Simulation summary

Compound & Symmetry & System & Theory & Remark & Result & observed \\
\hline
MgCdHgSe₃ & Cm & - & GGA-PBEsol & - & calculated smallest direct gap 0.560 eV & - \\
Te2Se & P63mc & +1% uniaxial strain along [1-100] & evGW0@PBEsol & - & calculated smallest direct gap 0.753 eV & - \\
Mn₂SnNi₉ & P3̄m1 & - & MACE-MPA-0 (machine-learned potential) & - & lowest optical phonon at the zone centre (negative if imaginary) 98.34 cm⁻¹ & - \\
SrPdSn₃ & Fmm2 & - & HISS & - & calculated band gap 0.00 eV & - \\
FeAsSe & P21/c & - & GGA-PBEsol & - & volume 15.3 Å³/atom & - \\
AgGa₂BiTe₂ & I4̄m2 & - & LDA & without LO-TO splitting & highest zone-center phonon 215 cm-1 & - \\
Cu2MgGeSe4 & I-4 & - & r²SCAN & - & formation energy -0.57 eV/atom & - \\
Zr₂CS MAX phase & - & (101̄0) biaxial strain, ε = +1.5% & GGA-PBEsol & - & resistivity at 300 K 14.4 μΩ cm & unstrained Zr2CS (211 MAX phase, hexagonal, P63/mmc): resistivity = 176 μΩ cm (ceramic, 99.2% dense, 293.15 K, four-probe) \\
HfPtZn & P21/m & - & GGA-PBEsol & - & volume 16.8 Å³/atom & - \\
Ir₂RhAl₃ & Cmmm & (001) biaxial strain, ε = -2% & HSE & doubtful: the average over energy may be far from the value at the Fermi level itself, and can even change the other way & density of states within about 0.2 eV of the Fermi level 0.184 states/eV per atom & - \\
Sn5Si3 & Amm2 & - & rVV10 & - & formation energy 0.15 eV/atom & - \\
wurtzite BP & P6₃mc & ε_[112̄0] = +0.8%, uniaxial & GGA-PBEsol & - & volume 11.6 Å³/atom & unstrained BP (F-43m): volume = 11.68 Å³/atom (diffraction) \\